{"formula": "KO6TaTi2", "sg": "P4mm", "xc": "HSE03", "remark": "not the ground state", "maximum local spin moment [μB]": 1.153}
{"formula": "CoF4Ni", "sg": "Cmmm", "case": "+3.6% biaxial strain in the (001) plane, other dimensions held", "xc": "LDA+U", "maximum local spin moment [μB]": 2.712, "E_strain [meV atom⁻¹]": -67.22, "average in-plane normal stress (+ tensile, − compressive) [GPa]": 8.135}
{"formula": "FeMnSSe", "sg": "R3m", "case": "+2.4% biaxial strain in the (10-10) plane", "xc": "HSEsol", "maximum local spin moment [μB]": 4.149}
{"formula": "Hf2KO6Ti", "sg": "C2/m", "xc": "PBE", "maximum local spin moment [μB]": 0.617}
{"formula": "silver manganese phosphate (AgMnPO4)", "sg": "P-1", "xc": "PBE+U", "maximum local spin moment [μB]": 4.640}
{"formula": "rhombohedral bismuth ferrite", "sg": "R3c", "case": "-0.5% biaxial strain in the (0001) plane", "xc": "PBE", "maximum local spin moment [μB]": 3.696, "E_strain [meV atom⁻¹]": 0.672, "average in-plane normal stress (+ tensile, − compressive) [GPa]": -1.423, "lab value": "unstrained BiFeO3 (rhombohedrally distorted perovskite, R3c): ordered moment 4.11 μB (single crystal, for Fe)"}
{"formula": "Mo4CoNi", "sg": "R-3m", "case": "at 1.5 GPa", "xc": "PBE", "remark": "doubtful", "maximum local spin moment [μB]": 0.002}
{"formula": "O8TiV3", "sg": "Pmm2", "xc": "HSE06", "maximum local spin moment [μB]": 0.834}
{"formula": "CrI2", "sg": "P21", "case": "+4.5% biaxial strain in the (010) plane, other dimensions held", "xc": "HSE06", "maximum local spin moment [μB]": 3.834, "lab value": "unstrained CrI2 (Cmc21): ordered moment 2.95 μB (for Cr, 8 K, time-of-flight neutron powder diffraction)"}
{"formula": "F2Mn2O3Rb2", "sg": "C2/m", "xc": "r²SCAN", "maximum local spin moment [μB]": 3.770}
{"formula": "N2Se2VW", "sg": "P4/mmm", "case": "-1.5% biaxial strain in the (001) plane", "xc": "r2SCAN+rVV10", "maximum local spin moment [μB]": 1.457}
{"formula": "CdMnTe2", "sg": "Cm", "case": "+1.5% biaxial strain in the (001) plane", "xc": "PBEsol", "maximum local spin moment [μB]": 4.140, "E_strain [meV atom⁻¹]": 2.850, "average in-plane normal stress (+ tensile, − compressive) [GPa]": 0.979}
{"formula": "Ag2MnS4Sn", "sg": "I-42m", "case": "+2% biaxial strain in the (001) plane", "xc": "revPBE", "maximum local spin moment [μB]": 4.090}
{"formula": "BGdSiW2", "sg": "Cmcm", "xc": "PBE+U", "maximum local spin moment [μB]": 6.890}
{"formula": "chromium niobate (CrNbO4)", "sg": "I4_1md", "xc": "r²SCAN", "maximum local spin moment [μB]": 2.870}
{"formula": "Gd5Ga6Al9", "sg": "R-3m", "xc": "PBE+U", "maximum local spin moment [μB]": 6.930}